First-principles data

LaBi<sub>2</sub>Cu<sub>3</sub>O<sub>3</sub>S<sub>3</sub> (Pmmn) by DFT-r2SCAN => formation energy per atom -1.3 eV atom⁻¹
LaZr<sub>3</sub>C<sub>2</sub>N<sub>2</sub> (R-3m) by DFT-r2SCAN => total magnetic moment per atom 0.0 μB/atom
TiRe<sub>3</sub>N<sub>6</sub> (P6<sub>3</sub>/mcm) by DFT-r2SCAN => compression modulus 235 GPa
Ba<sub>2</sub>LaReO<sub>6</sub> (I4/m) by DFT-r2SCAN => formation energy per atom -2.8 eV atom⁻¹
SrCaBN<sub>2</sub>Cl (Pnma) by DFT-r2SCAN => shear modulus of elasticity 26 GPa, Young's modulus 67 GPa
Li<sub>2</sub>CaTiO<sub>4</sub> (Pnma) by DFT-r2SCAN => formation energy per atom -2.9 eV atom⁻¹
AgHgCd2InTeS4 (P1), neutral Ag vacancy, Ag-rich by r2SCAN+rVV10 => E<sub>form</sub> 1.2 eV
IrAsTe (P213) by G0W0 with spin-orbit coupling => calculated bandgap energy 1.2 eV
Rh<sub>3</sub>Ir (P6<sub>3</sub>/mmc), (20-21) face by DFT-r2SCAN => electron work function 5.2 eV
Gd<sub>3</sub>TiO<sub>5</sub>N (Cmc2<sub>1</sub>) by DFT-HSE06 => formation energy per atom -3.2 eV atom⁻¹
TiNiCu<sub>2</sub> (Pmmn) by r2SCAN, from the Fermi surface => ⟨ω<sub>p</sub>⟩ 3.72 eV
YSc<sub>12</sub>Zr<sub>6</sub>Pt<sub>45</sub> (R3m) by DFT-r2SCAN (remark: the magnetic order is undecided) => highest magnetic moment on any atom 0.11 μ_B, saturation magnetization 0.01 T, absolute DOS spin polarization at E<sub>F</sub> 3 %
CdNi2O4 (I41/amd), (103) surface by DFT-r2SCAN => ionization energy 5.5 eV
NaSr<sub>4</sub>GaAs<sub>2</sub>Te<sub>3</sub> (P2<sub>1</sub>/c) by r2SCANh => calculated bandgap energy 2.0 eV
(H<sub>3</sub>O)PbFe<sub>5</sub>(HSO<sub>4</sub>)<sub>6</sub>(SO<sub>4</sub>)<sub>6</sub> (P1), pH: 7 by a Pourbaix diagram (r2SCAN+U+rVV10, with tabulated energies of ions and oxides) => thermodynamic driving force for aqueous decomposition at pH 7 and a potential of 1.23 V 0.20 eV atom⁻¹, dissolved plus gaseous atom fraction on an O- and H-free basis (pH = 7, E = 1.23 V) 67 %, volume of O-bearing solid corrosion products normalized to the volume of material consumed (pH 7, 1.23 V) 0.2
Cu<sub>2</sub>Al<sub>2</sub>Si<sub>5</sub>Se<sub>6</sub>S<sub>4</sub> (C2) by r2SCAN+rVV10 => total magnetic moment per atom 0.0 μB/atom
TlBiMoO5 (P-1) by DFT-r2SCAN => mass per unit volume 6.59 g/cm³, E<sub>compound</sub> − E<sub>competing</sub> phases 38 meV atom⁻¹, cohesive energy E<sub>c</sub> 4.70 eV atom⁻¹
CsPt<sub>3</sub>In<sub>4</sub>Ga (P6/mmm), (0001) face by r2SCAN+rVV10 => surface energy σ 0.3 J/m^2
Cs<sub>2</sub>Ba<sub>2</sub>Ca<sub>3</sub>H<sub>8</sub>S<sub>2</sub> (I4/mmm), (100) face by DFT-r2SCAN => surface energy σ 0.5 J/m^2
Sr<sub>8</sub>Ca<sub>8</sub>Y<sub>7</sub>Ru<sub>8</sub>AsO<sub>48</sub> (P1) by DFT-r2SCAN => formation energy per atom -2.6 eV atom⁻¹
W<sub>12</sub>FeAl (Cmmm) by DFT-r2SCAN => formation energy per atom 0.0 eV atom⁻¹
Ba<sub>4</sub>O<sub>3</sub>(O<sub>2</sub>) (R-3m) by DFT-HSE06 => calculated smallest valence-to-conduction band separation at the same k-point 3.71 eV
CrTa<sub>2</sub>Re<sub>2</sub>O<sub>15</sub> (P-1), (001) face by r2SCAN+rVV10 (remark: the crystal distorts in a learned potential) => semi-local DFT ionization potential (IP) 8.97 eV, electron affinity E<sub>ea</sub> calculated with a semilocal XC functional 7.50 eV
Na<sub>2</sub>Cr<sub>2</sub>O<sub>7</sub> (sodium bichromate) (P-1) by GW (G0W0@r2SCAN) => calculated bandgap energy 5.3 eV